With r2SCAN meta-GGA, we obtain for hexagonal Ti$_4$SbN$_2$S (11$\bar{2}$0) (#187) (4.8 Å film) a surface energy per unit area of 1.5 J m⁻².
With DSH, we obtain for beta-Lu$_2$Si$_2$O$_7$ a theoretical widest DOS gap near the Fermi level E$_F$ of 8.488 eV and a theoretical electronic gap between occupied and empty levels of 8.488 eV. In the lab, it shows an optical gap of 7.15 eV (10 K, exciton peak in synchrotron VUV luminescence excitation).
With r2SCAN meta-GGA, we obtain for a vanadium substitutional on aluminum (6-fold site) in delta-Pd$_2$Al$_3$ (1 in 18) a cell length a of 4.227 Å, a c lattice constant of 5.169 Å, a mean dopant-site bond length (CN = 6) of 2.604 Å and a relative change in mean atomic volume of 0.688 %.
With r2SCAN meta-GGA, we obtain for a tantalum substitutional on aluminum (site 2 of 3) in orthorhombic FeAl$_6$ (#63) (1 in 24) a substitution energy of 0.0 eV.
Calculations on a (10$\bar{1}$0)-cut slab of WCr$_2$ (about 8 Å thick, with Fe for the outermost Cr) with DFT (PBEsol) yield a magnetic moment per atom of 0.2 μB/atom.
With GAM, we obtain for monoclinic La$_4$N$_2$SSe$_2$ (#12) (remark: doubtful) a CBM effective mass of 1.05 m0.
With PET-OMat-S (machine-learned potential), we obtain for tetragonal TiNi$_4$P$_2$ (#136) a formation energy from the elements of -0.7 eV atom⁻¹.
With PET-OMat-S (machine-learned potential), we obtain for orthorhombic ordered Pb$_2$MgGeSe$_{0.5}$S$_{3.5}$ (#42) a formation energy from the elements of -0.6 eV atom⁻¹.